We ran HSE12 on the (0 1 0) orthorhombic BiPbFr surface (space group Imm2) (10.8 Å film) and found that its electron affinity (EA) is 2.5 eV.

We ran r2SCAN+D3(BJ) on the (1 0 1) rutile-type IrO₂ surface (10.3 Å film) and found that its work function is 5.3 eV.

We ran PET-MAD-S 1.6+D3(BJ) (machine-learned potential) on orthorhombic Cu₂NaKS₂ (space group Imm2) and found that its G_Hill is 29.52 GPa, its aggregate Young's modulus Y (VRH) is 73.61 GPa, its maximum zone-centre vibrational frequency of the computational cell is 350.5 cm⁻¹, its E_mix (ref. KCuS and NaCuS, both P63/mmc) is 27.56 meV atom⁻¹, its Poisson's ratio from the Hill-averaged bulk and shear moduli is 0.247 and its isotropic aggregate VP is 4.915 km/s.

We ran r2SCAN meta-GGA on the (101) surface of Nb4MoGe3 (space group I4/mcm) (6.8 Å film) and found that its specific surface energy is 2.0 J m-2.

When a neutral Li interstitial in VOF (space group P41212) (24-atom cell, from the pure elements) is calculated with DFT (PBEsol), the formation enthalpy is -0.5 eV.

We ran GW (G0W0@r2SCAN) on the neutral point defect Vac(O) (site 1 of 2) in monoclinic CuAsO₄ (space group C2/c) (36-atom cell) and found that its computed width of the largest electronic gap close to EF is 2.328 eV and its computed highest occupied to lowest unoccupied eigenvalue gap is 2.328 eV.

We ran SCAN+rVV10 on the (0 1 0) orthorhombic Al₅Fe₆Mn surface (space group Cmmm) (12.0 Å film) (remark: doubtful) and found that its work function is 4.7 eV.

We ran rVV10 on a sheet of Ta2CrSe6 (space group C2/m) (1 layer) and found that its mean distance to the closest neighbouring atom is 2.554 Å, its thickness t measured between outermost atomic centres is 3.215 Å, its unit-cell edge length a is 3.562 Å and its b-axis lattice constant is 18.41 Å.

We ran HSE06 hybrid DFT on tetragonal Sn₂ZnHgSb₄ (space group I4̄) and found that its computed highest occupied to lowest unoccupied eigenvalue gap is 0.066 eV.

When the (010) surface of Sr2CdTeO6 (space group C2/m) (8.6 Å film) is calculated with HSE06 hybrid DFT, the specific surface energy is 1.1 J m-2.

When AgCuAl3 (space group I4mm) is calculated with PET-OMat-S (machine-learned potential), the B0 is 93 GPa.

When the (001) surface of VCr2 (space group I4/mmm) (4.3 Å film) is calculated with PBEsol+SOC (remark: doubtful), the specific surface energy is 3.9 J m-2.

When the point defect Fe(Mn) in monoclinic MnNaO₄ (space group P2₁/c) (1 in 4) is calculated with DD-RSH-CAM, the computed width of the largest electronic gap close to EF is 4.759 eV, the computed highest occupied to lowest unoccupied eigenvalue gap is 4.759 eV, the net magnetic moment of the simulation cell (spin only) is 1 μB and the maximum site-projected spin moment is 3.251 μB.

We ran HSE06 hybrid DFT on Nb substituting for Ga in Ga2S2Te (space group I41md) (1 in 16) and found that its computed width of the largest electronic gap close to EF is 1.721 eV, its computed highest occupied to lowest unoccupied eigenvalue gap is 1.721 eV, its net magnetic moment of the simulation cell (spin only) is 2 μB and its maximum site-projected spin moment is 1.279 μB.

When the (1 0 0) orthorhombic GaZn₂NO₂ surface (space group Cmc2₁) (4.8 Å film) is calculated with vdW-DF3-opt1, the electron affinity (EA) is 4.1 eV.

We ran DD-r2SCANH on the point defect As(Se) in trigonal BeSe (space group P3̄m1) (1 in 18) and found that its computed width of the largest electronic gap close to EF is 3.655 eV and its computed highest occupied to lowest unoccupied eigenvalue gap is 0.000 eV. Experimentally, undoped BeSe (F-43m) has a band gap of 4.0 eV.

When the neutral point defect Vac(K) (16-fold site) in orthorhombic TaK₇As₄ (space group Pmn2₁) (24-atom cell) is calculated with HSE06 hybrid DFT (remark: doubtful: the k-mesh, or the interpolation on it, may be too coarse), the computed width of the largest electronic gap close to EF is 1.285 eV. Experimentally, undoped TaK7As4 (Pmn21) has a band gap of 1.8 eV.

We ran r2SCAN+rVV10 on the (110) surface of V4CrCo (space group P4/mmm) (6.1 Å film) (remark: doubtful) and found that its D(E) averaged from about 0.2 eV below to about 0.2 eV above EF is 0.856 states/eV per atom, its spin polarization near the Fermi level is 10.29 % and its maximum site-projected spin moment is 2.657 μB.

When the point defect Ir(Co) in orthorhombic Co₂RhRb₂S₄ (space group Fmmm) (1 in 8) is calculated with HSE06 hybrid DFT, the computed width of the largest electronic gap close to EF is 1.348 eV, the computed highest occupied to lowest unoccupied eigenvalue gap is 1.348 eV, the net magnetic moment of the simulation cell (spin only) is 12 μB and the maximum site-projected spin moment is 1.325 μB.

We ran DFT (PBEsol) on Cd3Hg2Se2Te3 (space group Cm) and found that its volume per atom is 32 Å3/atom.

When a neutral Sn-on-Pt antisite (next to 3 Pt and 3 Sn) in Ba2Pt4InSn (space group P-3m1) (32-atom cell) is calculated with r2SCAN meta-GGA, the D(E) averaged from about 0.4 eV below to about 0.4 eV above EF is 0.408 states/eV per atom.

When the (010) surface of Ta11W (space group Cmmm) (13.9 Å film) is calculated with HISS, the computed band gap is 0.0 eV.

When the (1 1 0) tetragonal AlAgLa₄ surface (space group P4/mmm) (8.2 Å film) is calculated with r2SCAN meta-GGA, the D(E) averaged from about 0.2 eV below to about 0.2 eV above EF is 1.225 states/eV per atom.

We ran HSE12 on hexagonal Ga₂SeS (space group P6̄m2) and found that its computed width of the largest electronic gap close to EF is 2.225 eV and its computed highest occupied to lowest unoccupied eigenvalue gap is 2.225 eV.

We ran HSE06 hybrid DFT on the (0 0 1) tetragonal AlTa₂ surface (space group I4₁/amd) (6.5 Å film) and found that its work function is 4.7 eV.

When monoclinic Fe₄As₄SbP₃ (space group Cm) is calculated with PET-OMat-S (machine-learned potential), the volume per atom is 15 Å3/atom.

We ran r2SCAN meta-GGA on the (112̄0) rhombohedral IrCuS₂ surface (space group R3̄m) (7.1 Å film) and found that its mean distance to the closest neighbouring atom is 2.182 Å, its distance between the top and bottom atomic planes of the slab is 5.158 Å and its shortest interatomic distance is 2.128 Å.

When Hf3Mn3GaSb2 (space group P-62m) is calculated with DFT (PBEsol), the elastic constant C44 is -2.04 GPa, the maximum zone-centre vibrational frequency of the computational cell is 247.2 cm⁻¹ and the maximum site-projected spin moment is 3.044 μB.

When the point defect Ag(Cu) (site 4 of 5) in orthorhombic Cu₁₀MgSr (space group Pmmm) (1 in 40) is calculated with r2SCAN meta-GGA, the unit-cell edge length a is 4.047 Å, the b-axis lattice constant is 5.021 Å, the lattice parameter c is 8.705 Å, the average distance from the dopant site to its 11 nearest neighbors is 2.738 Å and the change in average atomic volume is 1.024 %.

We ran r2SCAN meta-GGA on the point defect Sn(Al) in AlTa₂C MAX phase (space group P6₃/mmc) (1 in 8) and found that its D(E) averaged from about 0.4 eV below to about 0.4 eV above EF is 0.322 states/eV per atom.

We ran HSE06 hybrid DFT on the neutral point defect Vac(O) (next to 2 Sn) in cubic Sn₃CaBa₄O₁₂ (space group Im3̄m) (40-atom cell, from the pure elements) (remark: doubtful: it includes the strain energy of another functional's geometry) and found that its formation enthalpy is -2.2 eV.

When VCu2 (space group I4/mmm) is calculated with PET-OMat-S (machine-learned potential), the G_Hill is 47.89 GPa, the aggregate Young's modulus Y (VRH) is 130.2 GPa, the elastic constant C11 is 236.1 GPa, the elastic constant C12 is 88.79 GPa, the elastic constant C13 is 136.2 GPa and the elastic constant C33 is 199.5 GPa.